In the lab, SbO2 (C2/c) shows a volume of 12.66 Å³/atom (diffraction).
Task: estimate the r²SCANh result for beta-SbO2 (No. 15).
Answer: volume 13 Å³/atom